Simulation summary

At the r2SCAN meta-GGA level, Sn2Ni2ScLa in No. 164 (+0.75% shear strain between [11-20] and [0001]) (remark: without LO-TO splitting) shows a maximum zone-center phonon frequency (no LO-TO splitting) of 230 cm^-1.
At the mBEEF level, Mg2OS in No. 59 shows an E_form of -2.2 eV per atom.
At the PBEsol+SOC level, Pd2LaSr in No. 123 (remark: doubtful) shows a Fermi velocity averaged over the Fermi surface of 4.773 10⁵ m/s.
According to WC, PbHgCu2S4 in No. 121 (at 2 GPa) has a density of states within about 0.2 eV of the Fermi energy of 0.240 states/eV per atom.
At the DFT (PBEsol) level, In2ZnSiTe4 in I-42m shows a V/N of 28 Å3/atom.
According to MGGAC, Ag2CuAu3 in No. 12 (+1.5% uniaxial strain along [010]) has a density of states within about 0.2 eV of the Fermi energy of 0.261 states/eV per atom.
At the PBEsol+DMFT level, Ti2Hf2GeSi in No. 99 shows a computed band gap of 0.0 eV.
At the DFT (PBEsol) level, BeHgZnS3 in Imm2 (-1.5% biaxial strain in the (100) plane) (remark: doubtful) shows an ε(0) of 13.
At the MS-B86bl level, Al5Ag3 in No. 99 shows a computed band gap of 0.0 eV.
According to MS1, Sm2SbO2 in No. 139 has a computed band gap of 0.0 eV.
According to DFT-LDA, Sr2AgAl in Amm2 has a density of states within about 0.2 eV of the Fermi energy of 0.864 states/eV per atom and a Fermi velocity averaged over the Fermi surface of 3.678 10⁵ m/s.
According to DFT (PBEsol), AlRbSe2 in No. 140 has a theoretical density of 4.115 g cm⁻³, an avg. NN distance r_NN of 2.631 Å, an a-axis length of 8.207 Å, a cell length c of 6.481 Å and a mean distance d_avg of the 10 nearest atoms from the Rb site of 3.447 Å.
According to revTPSS, Ga5N3PAs in No. 44 has a density of states within about 0.2 eV of the Fermi energy of 0.073 states/eV per atom.
At the PET-MAD-S 1.6 (machine-learned potential) level, CdCuAs in No. 186 shows an E_form of 0.0 eV per atom.
At the PET-OMAD-S (machine-learned potential) level, Ta3Nb in No. 71 (at 8 GPa) shows a V/N of 17 Å3/atom.
According to DFT (PBEsol), CaMg3 in No. 221 has an incompressibility of 31 GPa.
At the HSE06 hybrid DFT level, infinite-layer NiLaO2 (-2.4% biaxial strain in the (001) plane) shows a computed band gap of 0.0 eV.
According to DFT-LDA, NbZrLaO6 in No. 149 has a V/N of 14 Å3/atom.
At the PBEsol+SOC level, CoNiTe2O2 in P4mm shows a net magnetization of 0.1 μ_B/atom.
At the DFT-LDA level, CoSn2 (cobalt distannide) in No. 140 shows a density of states within about 0.2 eV of the Fermi energy of 0.505 states/eV per atom.
According to evGW0@r2SCAN, alpha-cadmium diphosphide (-0.5% uniaxial strain along [010]) has a computed band gap of 2.2 eV. When unstrained CdP2 (P43212) is measured, the band gap is 2.06 eV (single crystal, 300 K).
According to DFT-LDA, Sn2AsS in No. 166 (-3.6% uniaxial strain along [11-20]) has a V/N of 22 Å3/atom.
At the GFN1-xTB (tight binding) level, BeTe in P-3m1 (remark: doubtful: it relaxed to a cell whose proportions differ from the given one's by over 8%) shows a V/N of 24 Å3/atom.
At the DFT (PBEsol) level, LaPt4Al3 in R-3m (+2.25% biaxial strain in the (11-20) plane, other dimensions held) shows a frequency of the lowest Γ-point optical mode (negative values denote imaginary frequencies) of 58.98 cm^-1.